Relaxed structures from a DFT study of interstitial K in LiNbO3 (R3c)

They can include metastable forms and reference structures, such as a clean host or a free molecule. Learned potentials proposed many of the starting structures, and made any amorphous part.

A periodic cell (KLi16Nb16O48, charge +1), relaxed in DD-RSH-CAM with forces of up to 0.19 eV/Å left:
81
Lattice="-5.1376 -8.8986 0 -10.2753 0 0 -5.1376 -2.9662 -9.2559" pbc="T T T"
Li -10.3 -2.999 -8.858
Nb -17.99 -10.434 -8.556
Nb -12.861 -10.447 -8.558
Nb -15.415 -5.976 -8.567
Nb -10.277 -5.968 -8.602
O -11.91 -6.241 -7.752
O -9.325 -10.682 -7.671
O -17.351 -8.925 -7.693
O -12.23 -8.935 -7.692
O -14.429 -7.29 -7.677
O -9.251 -7.248 -7.731
O -6.771 -6.201 -7.679
O -14.811 -4.481 -7.651
O -9.71 -4.462 -7.664
O -6.721 -2.837 -7.673
O -14.481 -10.675 -7.635
O -11.851 -2.834 -7.641
Li -10.243 -8.919 -7.156
Li -15.419 -8.967 -6.99
Li -12.826 -4.552 -7.017
Li -7.772 -4.472 -7.009
Nb -12.893 -7.477 -6.308
Nb -7.675 -7.436 -6.301
Nb -10.31 -3.008 -6.2
Nb -5.149 -3.048 -6.246
O -8.732 -8.759 -5.484
O -13.849 -8.761 -5.376
O -16.372 -7.682 -5.364
O -11.216 -7.644 -5.426
O -8.359 -5.97 -5.377
O -13.433 -5.947 -5.443
O -8.687 -3.284 -5.387
O -16.069 -10.408 -5.327
O -10.904 -10.424 -5.34
O -11.297 -4.347 -5.346
O -6.162 -4.293 -5.307
O -13.851 -3.256 -5.293
Li -15.382 -5.972 -4.677
Li -10.29 -5.973 -4.657
Li -7.733 -1.577 -4.658
Li -2.608 -1.518 -4.669
Nb -10.265 -8.847 -4.149
Nb -15.419 -8.938 -3.928
Nb -12.786 -4.572 -3.945
Nb -7.797 -4.564 -3.949
O -14.353 -5.077 -3.118
O -9.421 -4.8 -3.058
O -7.461 -2.987 -3.077
O -3.968 -1.009 -3.086
O -11.779 -9.24 -3.031
O -6.715 -9.146 -2.996
O -14.789 -7.501 -2.999
O -9.717 -7.417 -3.043
O -11.818 -5.846 -3.026
O -6.714 -5.756 -3.018
O -12.328 -3.01 -3.016
O -9.302 -1.313 -3.017
K -5.14 -3.015 -2.851
Li -12.847 -7.478 -2.37
Li -7.722 -7.457 -2.371
Li -10.284 -3.033 -2.372
Li -10.294 -8.961 -1.679
Nb -10.284 -5.981 -1.593
Nb -5.131 -6.038 -1.603
Nb -7.771 -1.521 -1.613
Nb -2.546 -1.496 -1.615
O -13.498 -8.902 -0.738
O -8.436 -8.911 -0.714
O -11.231 -7.386 -0.741
O -6.172 -7.32 -0.728
O -13.784 -6.237 -0.697
O -8.661 -6.21 -0.724
O -10.916 -4.471 -0.721
O -5.721 -4.513 -0.732
O -8.728 -2.827 -0.696
O -3.561 -2.768 -0.726
O -11.212 -1.74 -0.716
O -6.103 -1.666 -0.742
Li -12.881 -4.483 -0.073
Li -7.677 -4.503 -0.077
Li -10.285 -0.039 -0.049

A periodic cell (KLi16Nb16O48, net moment 1 μB), relaxed in DD-RSH-CAM with forces of up to 0.18 eV/Å left:
81
Lattice="-5.1376 -8.8986 0 -10.2753 0 0 -5.1376 -2.9662 -9.2559" pbc="T T T"
Li -15.4 -8.89 -8.659
Nb -17.904 -10.408 -8.609
Nb -12.812 -10.406 -8.577
Nb -15.381 -5.903 -8.615
Nb -10.172 -5.897 -8.559
O -9.283 -10.582 -7.677
O -14.475 -10.51 -7.669
O -17.218 -8.859 -7.662
O -12.214 -8.898 -7.688
O -14.434 -7.267 -7.696
O -9.205 -7.213 -7.659
O -11.795 -6.154 -7.693
O -6.746 -6.13 -7.684
O -9.572 -4.37 -7.677
O -11.778 -2.786 -7.679
O -6.673 -2.786 -7.683
O -14.788 -4.425 -7.592
Li -10.235 -8.876 -7.035
Li -12.78 -4.472 -7.033
Li -7.645 -4.447 -7.013
Li -15.385 -8.877 -6.568
Nb -12.813 -7.41 -6.308
Nb -7.623 -7.397 -6.303
Nb -10.225 -2.934 -6.257
Nb -5.043 -2.945 -6.321
O -10.868 -10.328 -5.38
O -13.827 -8.669 -5.367
O -8.658 -8.68 -5.378
O -11.195 -7.656 -5.435
O -13.392 -5.868 -5.448
O -8.247 -5.884 -5.368
O -11.213 -4.25 -5.386
O -13.715 -3.159 -5.373
O -8.617 -3.157 -5.364
O -15.981 -10.321 -5.34
O -16.297 -7.616 -5.338
O -6.089 -4.168 -5.299
Li -10.216 -5.981 -4.858
Li -17.921 -10.337 -4.7
Li -12.833 -10.334 -4.711
Li -15.31 -5.887 -4.734
Nb -10.218 -8.965 -4.049
Nb -7.596 -4.452 -4.005
Nb -12.801 -4.39 -4.005
Nb -15.38 -8.859 -3.9
O -11.85 -9.093 -3.075
O -9.657 -7.385 -3.147
O -11.841 -5.767 -3.114
O -4.129 -4.694 -3.145
O -12.161 -2.936 -3.06
O -4.086 -1.304 -3.082
O -9.217 -1.245 -3.091
O -6.723 -9.082 -3.035
O -14.707 -7.353 -3.037
O -6.658 -5.7 -3.003
O -9.279 -4.666 -3.022
O -7.117 -2.938 -2.939
Li -7.704 -7.393 -2.378
Li -5.095 -2.995 -2.387
Li -10.176 -2.918 -2.358
Li -12.78 -7.418 -2.339
Nb -10.265 -5.947 -1.899
Nb -7.607 -1.387 -1.698
Nb -4.996 -5.936 -1.649
Nb -2.539 -1.47 -1.63
O -13.4 -8.746 -0.752
O -8.813 -6.451 -0.78
O -5.357 -4.334 -0.821
O -8.297 -8.906 -0.709
O -11.282 -7.151 -0.709
O -6.123 -7.124 -0.723
O -13.697 -6.132 -0.723
O -10.753 -4.465 -0.704
O -3.468 -2.746 -0.704
O -8.87 -2.412 -0.729
O -11.239 -1.668 -0.703
O -6.059 -1.711 -0.713
K -7.669 -4.422 -0.586
Li -15.333 -8.881 -0.082
Li -10.246 -8.86 -0.087
Li -12.766 -4.437 -0.068

A periodic cell (KLi16Nb16O48, net moment 1 μB), relaxed in DD-RSH-CAM:
81
Lattice="-5.1376 -8.8986 0 -10.2753 0 0 -5.1376 -2.9662 -9.2559" pbc="T T T"
Li -10.3 -3.008 -8.859
Nb -17.996 -10.434 -8.554
Nb -12.861 -10.446 -8.554
Nb -10.283 -5.962 -8.602
Nb -15.394 -5.945 -8.623
O -11.916 -6.235 -7.754
O -9.325 -10.665 -7.656
O -17.329 -8.922 -7.71
O -12.234 -8.93 -7.696
O -14.43 -7.275 -7.711
O -9.254 -7.248 -7.736
O -6.763 -6.205 -7.707
O -9.705 -4.459 -7.66
O -6.722 -2.83 -7.661
O -14.487 -10.67 -7.633
O -14.815 -4.457 -7.649
O -11.854 -2.832 -7.639
Li -10.241 -8.898 -7.163
Li -15.402 -8.941 -6.995
Li -12.835 -4.556 -7.02
Li -7.765 -4.487 -7.02
Nb -12.889 -7.461 -6.312
Nb -7.654 -7.428 -6.329
Nb -10.31 -3.007 -6.2
Nb -5.141 -3.049 -6.249
O -8.691 -8.764 -5.526
O -13.461 -5.922 -5.455
O -13.857 -8.763 -5.389
O -16.349 -7.667 -5.374
O -11.262 -7.609 -5.428
O -8.353 -5.969 -5.39
O -11.299 -4.351 -5.351
O -8.689 -3.283 -5.386
O -16.075 -10.412 -5.326
O -10.906 -10.423 -5.327
O -6.157 -4.289 -5.306
O -13.85 -3.244 -5.283
Li -15.377 -5.968 -4.68
Li -10.292 -5.988 -4.663
Li -7.729 -1.553 -4.627
Li -2.599 -1.512 -4.631
Nb -10.213 -8.85 -4.201
Nb -15.419 -8.929 -3.932
Nb -12.779 -4.584 -3.944
Nb -7.808 -4.572 -3.95
O -4.08 -5.062 -3.108
O -9.431 -4.83 -3.074
O -7.478 -3.013 -3.071
O -11.855 -9.289 -2.956
O -6.705 -9.124 -2.997
O -14.776 -7.492 -2.994
O -9.706 -7.458 -3.023
O -11.821 -5.876 -3.04
O -6.712 -5.764 -3.022
O -12.298 -3.043 -3.015
O -9.316 -1.319 -3.023
O -3.916 -1.08 -2.997
K -5.167 -3.018 -2.854
Li -12.828 -7.512 -2.396
Li -7.729 -7.464 -2.364
Li -10.267 -3.022 -2.347
Li -10.294 -9.004 -1.709
Nb -7.746 -1.452 -1.653
Nb -10.287 -6.001 -1.602
Nb -5.129 -6.039 -1.6
Nb -2.595 -1.495 -1.635
O -13.519 -8.892 -0.706
O -8.429 -8.908 -0.68
O -11.237 -7.398 -0.738
O -6.169 -7.321 -0.727
O -13.786 -6.226 -0.688
O -8.663 -6.214 -0.725
O -10.921 -4.493 -0.738
O -5.73 -4.518 -0.735
O -8.74 -2.821 -0.718
O -3.564 -2.791 -0.712
O -11.205 -1.744 -0.735
O -6.103 -1.679 -0.704
Li -12.871 -4.468 -0.062
Li -7.702 -4.475 -0.078
Li -10.301 -0.056 -0.059

A periodic cell (KLi16Nb16O48, charge +1), relaxed in HSE06 with forces of up to 0.23 eV/Å left:
81
Lattice="-5.1376 -8.8986 0 -10.2753 0 0 -5.1376 -2.9662 -9.2559" pbc="T T T"
Nb -12.82 -10.4 -8.558
Li -15.368 -8.851 -8.618
Nb -15.407 -5.853 -8.556
Nb -17.943 -10.348 -8.534
Nb -10.175 -5.882 -8.544
O -14.495 -10.471 -7.656
O -9.31 -10.542 -7.669
O -12.211 -8.879 -7.669
O -17.183 -8.825 -7.678
O -14.459 -7.249 -7.685
O -11.808 -6.126 -7.681
O -6.757 -6.095 -7.683
O -9.569 -4.337 -7.669
O -11.804 -2.763 -7.667
O -6.673 -2.794 -7.662
O -9.205 -7.214 -7.641
O -14.737 -4.372 -7.636
Li -10.267 -8.85 -7.011
Li -12.78 -4.448 -7.015
Li -7.675 -4.424 -6.98
Li -15.395 -8.86 -6.544
Nb -12.814 -7.391 -6.287
Nb -5.101 -2.936 -6.253
Nb -7.665 -7.379 -6.242
Nb -10.224 -2.915 -6.242
O -10.887 -10.314 -5.366
O -13.827 -8.657 -5.352
O -8.648 -8.712 -5.384
O -11.18 -7.632 -5.419
O -8.278 -5.859 -5.356
O -13.418 -5.839 -5.441
O -11.214 -4.241 -5.383
O -13.731 -3.123 -5.365
O -8.596 -3.129 -5.357
O -16.001 -10.299 -5.32
O -16.307 -7.583 -5.324
O -6.086 -4.235 -5.342
Li -10.242 -5.947 -4.836
Li -17.926 -10.341 -4.666
Li -12.856 -10.313 -4.687
Li -15.317 -5.896 -4.696
Nb -10.236 -8.915 -3.99
Nb -12.812 -4.375 -3.997
Nb -15.39 -8.848 -3.887
Nb -7.636 -4.395 -3.933
O -9.603 -7.334 -3.174
O -11.867 -9.04 -3.068
O -11.839 -5.771 -3.12
O -4.148 -4.658 -3.134
O -12.158 -2.905 -3.059
O -4.11 -1.286 -3.055
O -9.212 -1.241 -3.078
O -6.742 -9.043 -3.017
O -14.705 -7.318 -3.034
O -6.683 -5.679 -2.977
O -9.28 -4.61 -3.029
O -7.048 -2.895 -2.989
Li -5.084 -2.972 -2.358
Li -12.814 -7.382 -2.336
Li -7.696 -7.366 -2.349
Li -10.208 -2.897 -2.338
Nb -10.316 -5.962 -1.837
Nb -5 -5.917 -1.634
Nb -2.538 -1.455 -1.613
Nb -7.65 -1.339 -1.634
O -8.81 -6.436 -0.776
O -5.366 -4.308 -0.804
O -8.845 -2.441 -0.765
O -8.312 -8.894 -0.68
O -13.426 -8.716 -0.746
O -11.276 -7.176 -0.737
O -6.118 -7.12 -0.706
O -13.677 -6.108 -0.711
O -10.757 -4.454 -0.722
O -3.457 -2.744 -0.686
O -11.208 -1.651 -0.7
O -6.065 -1.673 -0.703
K -7.667 -4.426 -0.542
Li -15.363 -8.854 -0.052
Li -10.253 -8.861 -0.049
Li -12.786 -4.416 -0.048

A periodic cell (KLi16Nb16O48, charge +1), relaxed in DD-RSH-CAM:
81
Lattice="-5.1376 -8.8986 0 -10.2753 0 0 -5.1376 -2.9662 -9.2559" pbc="T T T"
Nb -12.815 -10.391 -8.558
Li -15.369 -8.85 -8.612
Nb -15.407 -5.857 -8.555
Nb -17.94 -10.349 -8.539
Nb -10.179 -5.881 -8.543
O -9.293 -10.56 -7.668
O -14.481 -10.487 -7.66
O -12.229 -8.879 -7.666
O -17.2 -8.829 -7.683
O -14.45 -7.233 -7.686
O -11.796 -6.141 -7.676
O -6.744 -6.108 -7.684
O -9.588 -4.342 -7.673
O -6.667 -2.772 -7.664
O -11.798 -2.745 -7.669
O -9.198 -7.192 -7.643
O -14.76 -4.378 -7.635
Li -10.263 -8.85 -7.011
Li -12.78 -4.449 -7.014
Li -7.676 -4.422 -6.991
Li -15.394 -8.861 -6.535
Nb -12.811 -7.391 -6.284
Nb -5.099 -2.935 -6.254
Nb -7.665 -7.376 -6.243
Nb -10.226 -2.916 -6.244
O -10.861 -10.314 -5.365
O -8.656 -8.69 -5.383
O -13.835 -8.641 -5.355
O -11.193 -7.645 -5.413
O -8.259 -5.865 -5.357
O -13.398 -5.846 -5.437
O -11.225 -4.22 -5.382
O -13.745 -3.143 -5.362
O -8.612 -3.145 -5.358
O -15.981 -10.3 -5.325
O -16.317 -7.602 -5.329
O -6.096 -4.213 -5.342
Li -10.243 -5.948 -4.837
Li -17.926 -10.34 -4.674
Li -12.86 -10.312 -4.692
Li -15.317 -5.895 -4.7
Nb -10.238 -8.912 -3.987
Nb -12.81 -4.378 -3.994
Nb -15.389 -8.844 -3.887
Nb -7.637 -4.396 -3.935
O -9.626 -7.338 -3.164
O -11.855 -9.062 -3.064
O -11.827 -5.748 -3.107
O -4.135 -4.675 -3.13
O -12.183 -2.911 -3.059
O -4.103 -1.263 -3.055
O -9.206 -1.221 -3.078
O -6.724 -9.061 -3.017
O -14.727 -7.323 -3.028
O -6.674 -5.658 -2.984
O -9.266 -4.632 -3.026
O -7.072 -2.9 -2.993
Li -5.089 -2.973 -2.353
Li -12.816 -7.383 -2.34
Li -7.693 -7.366 -2.347
Li -10.204 -2.898 -2.339
Nb -10.309 -5.962 -1.832
Nb -5.001 -5.913 -1.634
Nb -2.536 -1.453 -1.613
Nb -7.656 -1.343 -1.635
O -8.812 -6.429 -0.771
O -5.366 -4.312 -0.802
O -8.848 -2.441 -0.768
O -8.283 -8.886 -0.683
O -13.4 -8.723 -0.748
O -11.279 -7.154 -0.735
O -6.126 -7.096 -0.707
O -13.695 -6.128 -0.713
O -10.738 -4.462 -0.718
O -3.478 -2.72 -0.687
O -11.219 -1.678 -0.701
O -6.083 -1.692 -0.703
K -7.666 -4.423 -0.54
Li -15.359 -8.86 -0.055
Li -10.247 -8.861 -0.055
Li -12.799 -4.416 -0.055
